MS0 run on AgCo2Sn in P4/mmm finished: computed band gap = 0.00 eV
r2SCAN run on Heusler Co2SnTi in Fm-3m finished: DOS within ~0.4 eV of E_F = 0.250 states/eV per atom, spin polarization near the Fermi level = 73.75 %, highest spin moment of any atom = 1.242 Bohr magnetons [experimental value: ordered moment = 1.03 μB (for Co, Moment per Co)]
WC run on AgMg2Y in F-43m finished: computed band gap = 0.00 eV
HSE06 run on chromium sulfide chloride, isolated sheet, double layer, interlayer rotation 180°, Cl at the Cr top site finished: highest spin moment of any atom = 2.993 Bohr magnetons
LDA run on CuAu-ordered AlGaN2 in P-4m2, 1 + 1 superlattice finished: average high-frequency dielectric constant = 5.079, long-wavelength refractive index n_∞ averaged over polarisation directions = 2.254, double refraction (n_e − n_o) = -0.005 [experimental value: Al0.5Ga0.5N (alloy, P63mc): electronic permittivity = 4.4 (film, in the basal plane, infrared ellipsometry)]
PBE0 run on tetragonal copper cadmium germanium selenide finished: computed band gap = 1.56 eV [experimental value: band gap = 1.2 eV (tetragonal stannite, single crystal, 300 K, optical absorption)]
SevenNet-0 (machine-learned potential) run on ScInN2 in Pmm2, 3 + 3 superlattice finished: Hill-averaged shear modulus G_H = 46.10 GPa, polycrystalline Young's modulus (Hill) = 123.5 GPa, Hill-averaged Poisson ratio = 0.339, isotropic aggregate V_P = 6.113 km/s, polycrystalline transverse sound velocity = 3.015 km/s, Debye temperature (elastic) = 405.3 K
MACE-MPA-0 (machine-learned potential) run on Ti8CoIr in P21/m, 2 + 2 superlattice finished: E_form = -0.31 eV per atom
rev-vdW-DF2 run on AlRuTi in Pmmm, 1:1 superlattice finished: DOS within ~0.4 eV of E_F = 0.746 states/eV per atom
r2SCAN run on BaGaNiPd in P21/m, 2:2 superlattice finished: volumetric mass density = 6.907 g/cm³, mean nearest-neighbour (NN) spacing = 2.636 angstrom, a = 7.458 angstrom, b-axis lattice constant = 4.299 angstrom, lattice parameter c = 11.46 angstrom, β angle of the conventional unit cell = 103.1 degrees
r2SCAN run on CCdTi2 in R-3m finished: E_form = -0.67 eV per atom
WC run on Sc2Te3 in I41md (remark: doubtful: it includes the strain energy of another functional's geometry) finished: E_form = -0.83 eV per atom